{"compound": "ErV3O9", "space_group": "C2/c", "method": "HSE06", "remark": "4f levels left out", "calculated minimum direct energy gap [eV]": 4.29}
{"compound": "orthorhombic perovskite samarium scandate", "method": "HSE06", "remark": "4f levels left out", "calculated minimum direct energy gap [eV]": 6.23, "calculated Eg^SOC [eV]": 6.21, "lab value": "SmScO3 (Pnma): band gap = 5.55 eV (film, ellipsometry)"}
{"compound": "natisite-type Na2TiGeO5", "method": "r2SCAN", "calculated minimum direct energy gap [eV]": 4.00}
{"compound": "LiZnP", "space_group": "F-43m", "method": "HSE06", "calculated minimum direct energy gap [eV]": 2.58}
{"compound": "skutterudite Sn3Ir2Te3", "space_group": "R-3, No. 148", "method": "HSE06", "calculated minimum direct energy gap [eV]": 1.14, "calculated Eg^SOC [eV]": 1.13}
{"compound": "As2 Ba1 O8 Zn2", "space_group": "P2_1/c, No. 14", "method": "HSE06", "calculated minimum direct energy gap [eV]": 5.20}
{"compound": "strontianite (strontium carbonate)", "method": "HSE06", "calculated minimum direct energy gap [eV]": 6.47}
{"compound": "Ag2CdSiTe4", "space_group": "I-42m", "method": "HSE06", "calculated minimum direct energy gap [eV]": 1.11}
{"compound": "Li2GeO3", "space_group": "Cmc21", "method": "HSE06", "calculated minimum direct energy gap [eV]": 5.72, "calculated Eg^SOC [eV]": 5.67, "lab value": "optical gap = 6.0 eV"}
{"compound": "Ge1 In2 S1", "space_group": "I-42d, No. 122", "method": "HSE06", "calculated minimum direct energy gap [eV]": 0.61, "calculated Eg^SOC [eV]": 0.59}
{"compound": "I6 Tl2 Zr1", "space_group": "R-3, No. 148", "method": "HSE06", "calculated minimum direct energy gap [eV]": 2.58, "calculated Eg^SOC [eV]": 2.31}
{"compound": "Mg1 Sb4 Te7", "space_group": "P-3m1, No. 164", "method": "HSE06+D3", "calculated minimum direct energy gap [eV]": 0.36, "calculated Eg^SOC [eV]": 0.05, "mass density [g/cm³]": 6.59, "energy above the convex hull of competing phases [meV/atom]": 8}
{"compound": "Ga2SiTe", "space_group": "P-4m2", "method": "HSE06", "calculated minimum direct energy gap [eV]": 1.74, "calculated Eg^SOC [eV]": 0.66}
{"compound": "gallium nitride", "method": "HSE06", "calculated minimum direct energy gap [eV]": 3.20, "lab value": "band gap = 3.4 eV (wurtzite, at Γ)"}
{"compound": "Ba3 Ni1 O4", "space_group": "R-3c, No. 167", "method": "HSE06", "calculated minimum direct energy gap [eV]": 3.59}
{"compound": "Co2 F6 Sr1", "space_group": "P-31m, No. 162", "method": "HSE06", "calculated minimum direct energy gap [eV]": 5.07, "calculated Eg^SOC [eV]": 5.05}
{"compound": "Hg1 Rb2 S4 Sn1", "space_group": "I-4, No. 82", "system": "spin-restricted", "method": "HSE06", "calculated minimum direct energy gap [eV]": 2.34, "mass density [g/cm³]": 4.13}
{"compound": "Bi2 S2 Te1", "space_group": "R3m, No. 160", "method": "HSE06", "calculated minimum direct energy gap [eV]": 1.21, "calculated Eg^SOC [eV]": 0.37}
{"compound": "La2 Na1 O6 Ta1", "space_group": "P2_1/c, No. 14", "method": "HSE06", "calculated minimum direct energy gap [eV]": 5.85, "calculated Eg^SOC [eV]": 5.69}
{"compound": "rock-salt MgSe", "space_group": "Fm-3m", "method": "HSE06", "calculated minimum direct energy gap [eV]": 3.61, "calculated Eg^SOC [eV]": 2.53, "lab value": "MgSe (zinc blende, F-43m): band gap = 4.05 eV (300 K); MgSe (zincblende, F-43m): band gap = 4.0 eV"}
{"compound": "Ag2 O11 Ta4", "space_group": "R-3c, No. 167", "method": "HSE06", "calculated minimum direct energy gap [eV]": 4.20, "lab value": "band gap = 3.9 eV (powder)"}
{"compound": "Mo2TeSe3", "space_group": "P3m1", "method": "HSE06", "calculated minimum direct energy gap [eV]": 1.35, "calculated Eg^SOC [eV]": 1.05, "lab value": "Mo2TeSe3 (alloy, P63/mmc): optical gap = 1.42 eV (1 layer, photoluminescence peak)"}
{"compound": "Ir1 Sb1 Se4", "space_group": "C2/m, No. 12", "method": "HSE06", "calculated minimum direct energy gap [eV]": 1.44}
{"compound": "In3CrO6", "space_group": "R-3", "method": "HSE06", "calculated minimum direct energy gap [eV]": 3.05, "calculated Eg^SOC [eV]": 2.99}